[PBE+SOC] Co4HfNbSi4 (space group Cmmm), +1.6% biaxial strain in the (010) plane: theoretical energy band gap = 0.00 eV
[GGA-PBEsol] Cs1 Cu1 Na2 Te2 (space group P4mm, no. 99): theoretical energy band gap = 0.50 eV
[r²SCAN] Nb1 O8 Si2 Y1 (space group I-4m2, no. 119), on the lattice of ScSi2NbO8: theoretical energy band gap = 3.31 eV
[vdW-DF-C09] Bi1 K1 O6 Ru2 (space group Imm2, no. 44), -1.5% uniaxial strain along [001]: theoretical energy band gap = 0.00 eV
[r²SCAN] Au1 Co2 Sn1 (space group P-6m2, no. 187): theoretical energy band gap = 0.00 eV
[r²SCAN] Pb2HfTiO6 (space group Pmm2), -1.2% biaxial strain in the (100) plane: theoretical energy band gap = 2.74 eV
[HSE06@PBE] Pb3 S2 Se1 (space group Cmcm, no. 63) (remark: doubtful: the cells may differ in a second way, such as a distortion that only some of them made, so their differences needn't come from the stated change): theoretical energy band gap = 0.79 eV
[GW (G₀W₀@PBE)] hexagonal lithium peroxide (space group P63/mmc, no. 194), -1.5% biaxial strain in the (0001) plane: theoretical energy band gap = 5.27 eV; vs experiment: unstrained LiO (P63/mmc): optical gap 3.0 eV (powder, 295 K, UV/Vis diffuse reflectance)
[LAK] tantalum disilicide (space group Fddd, no. 70): theoretical energy band gap = 0.00 eV; vs experiment: TaSi2 (P6222): band gap 0 eV (a metal, no gap)
[GGA-PBE] rock-salt cadmium sulfide: theoretical energy band gap = 0.26 eV; vs experiment: CdS (wurtzite, P63mc): band gap 2.42 eV (at Γ)
[GGA-PBE] Hg4SSe2Te (space group Pm), on the lattice of Cd4SSe2Te: theoretical energy band gap = 0.00 eV
[GW (G₀W₀@PBEsol)] HfPtSi (space group F-43m), at 16 GPa: theoretical energy band gap = 1.81 eV
[GGA-PBE] Mg2 S6 Sn1 Zr1 (space group R3, no. 146): theoretical energy band gap = 0.91 eV
[rev-vdW-DF2] Mo2 Nb2 S1 Se7 (space group P3m1, no. 156): theoretical energy band gap = 0.00 eV
[PBE0] rock-salt LiCl (space group Fm-3m), -1% biaxial strain in the (110) plane: theoretical energy band gap = 8.75 eV; vs experiment: unstrained LiCl (Fm-3m): band gap 9.4 eV
[GGA-PBE] Nb1 O6 Sn1 Sr1 Ti1 (space group F-43m, no. 216), at 2.5 GPa: theoretical energy band gap = 0.00 eV
[vdW-DF-cx] Co2 Ni1 Si6 (space group C2/c, no. 15): theoretical energy band gap = 0.00 eV
[HSE06@PBE] GaAl3N4 (space group P-43m), +1.6% biaxial strain in the (001) plane: theoretical energy band gap = 4.48 eV; vs experiment: Al0.75Ga0.25N (alloy, wurtzite, P63mc): band gap 5.25 eV (film, 300 K, deep-UV photoluminescence)
[PBEsol0] tin dioxide (space group P3221, no. 154): theoretical energy band gap = 4.09 eV; vs experiment: SnO2 (rutile, P42/mnm): band gap 3.8 eV (powder, UV-vis-NIR diffuse reflectance)
[BLYP] O7 Sc1 Si2 Y1 (space group C2/m, no. 12): theoretical energy band gap = 4.55 eV
[PBE+D4] Zintl phase sodium thallide, +2% biaxial strain in the (110) plane: theoretical energy band gap = 0.00 eV
[r²SCAN0] ZrSe2 (space group P42/nmc): theoretical energy band gap = 1.94 eV; vs experiment: ZrSe2 (phase not stated): band gap 1.2 eV (single crystal, 298 K, indirect, E perpendicular to c, optical transmission)
[LDA] CsSnClBr2 (space group P4/mmm) (remark: doubtful: the gap is so narrow that the bands may be crossed or inverted): theoretical energy band gap = 0.04 eV; vs experiment: CsSnClBr2 (alloy, Pm-3m): band gap 2.1 eV (diffuse reflectance)
[PBE0] InSc3N4 (space group Cmmm): theoretical energy band gap = 2.58 eV